Compound, Space group, measured, Functional, Remark, Result
tetragonal CuPO3, "I-4m2, #119", -, PBE, -, net moment 0.00 μB/atom
NiAs-type zirconium monotelluride, -, -, r²SCAN+D4, -, net moment 0.00 μB/atom
Pb2PtI6, C2/m, -, r2SCAN, -, electronic permittivity by r2SCAN 6.40
orthorhombic Sm3O4I, "Cmcm, #63", -, PBE, 4f levels left out, theoretical band gap 4.19 eV
cubic sodium chromate, "Fd-3m, #227", Na2CrO4 (Cmcm): volume = 13.84 Å³/atom (diffraction), PBE+U, -, volume 13.0 Å³/atom
SrEu(CO3)2, R-3, -, "r²SCAN+U, with Eu²⁺ and U = 5 eV", -, position of the lowest empty 4f level by r2SCAN+U 12.7 eV; position of the highest filled 4f level by r2SCAN+U 2.1 eV
orthorhombic Al4Co2Cs3F21, "Cmcm, #63", -, r²SCAN+rVV10, -, theoretical band gap 0.33 eV
tetragonal tetrasulfur dinitride, "P4_2nm, #102", S4N2 (phase not stated): density = 2.21 g/cm³, r²SCAN+D4, -, density 2.13 g/cm³; energy above competing phases 447 meV/atom
orthorhombic IrMo2B6, "Cmcm, #63", -, r2SCAN, -, energy of formation -0.37 eV/atom
orthorhombic calcium hydroxide, "Pna2_1, #33", "Ca(OH)2 (portlandite, P-3m1): formation enthalpy = -235.8 kcal/mol (298 K)", r²SCAN+D3, -, energy of formation -2.02 eV/atom
ZnSiTe3, C2/m, -, vdW-DF3-opt2, -, theoretical band gap 0.46 eV
cubic Tc3UC, "Pm-3m, #221", -, r2SCAN, -, energy of formation -0.22 eV/atom